Simulation summary

With LDA, we obtain for Ge3S2Se4 in P3m1 a formation energy from the elements of -0.2 eV per atom.
With rev-vdW-DF2, we obtain for HfW3B4 in Pmm2 (remark: doubtful: it includes the strain energy of another functional's geometry) a formation energy from the elements of -0.5 eV per atom.
With PBEsol, we obtain for Pb3SnTi2O9 in P4mm (remark: doubtful: it relaxed to a cell whose proportions differ from the given one's by over 8%) a formation energy from the elements of -2.1 eV per atom.
Calculations on Rb2SeSO5 in P1 with r2SCAN yield a formation energy from the elements of -1.5 eV per atom.
With r2SCAN+SOC, we obtain for NbPt2Ge3 in Pm (remark: doubtful: it includes the strain energy of another functional's geometry) a formation energy from the elements of -0.4 eV per atom.
With PET-OMat-S (machine-learned potential), we obtain for Co2AlRu3Cu2 in I4mm a formation energy from the elements of 0.0 eV per atom.
With r2SCAN+D3(BJ)-ATM, we obtain for Ir4P4TeS3 in R3 a formation energy from the elements of -0.8 eV per atom.
With LDA, we obtain for La2MnO4 in I4/mmm (remark: not the ground state; doubtful: it includes the strain energy of another functional's geometry) a formation energy from the elements of -3.0 eV per atom.
With LDA, we obtain for ZrMoN in P4/nmm a formation energy from the elements of -1.4 eV per atom.
Calculations on LiNb3O8 (lithium triniobate) in C2/c with r2SCAN+D3(BJ) (remark: doubtful: it includes the strain energy of another functional's geometry) yield a formation energy from the elements of -2.9 eV per atom.
With LDA, we obtain for HgGa4P4S in R3m (remark: doubtful: it includes the strain energy of another functional's geometry) a formation energy from the elements of -0.4 eV per atom.
With r2SCAN, we obtain for NiAuIn in Imma a formation energy from the elements of -0.2 eV per atom.
With MACE-MPA-0 (machine-learned potential), we obtain for Cu3Se2 in R32 a formation energy from the elements of -0.1 eV per atom. In the lab, Cu3Se2 (P-421m) shows a formation enthalpy of -0.1961 eV/atom (powder, 298.15 K, EMF).
Calculations on CdSn2Te2Se in C2 with r2SCAN+SOC (remark: doubtful: it includes the strain energy of another functional's geometry) yield a formation energy from the elements of -0.3 eV per atom.
With PBEsol, we obtain for Cd4HgZnSe6 in P3m1 a formation energy from the elements of -0.5 eV per atom.
With r2SCAN+D3(BJ)-ATM, we obtain for RbCdSbF6 in P312 (remark: doubtful: it includes the strain energy of another functional's geometry) a formation energy from the elements of -2.5 eV per atom.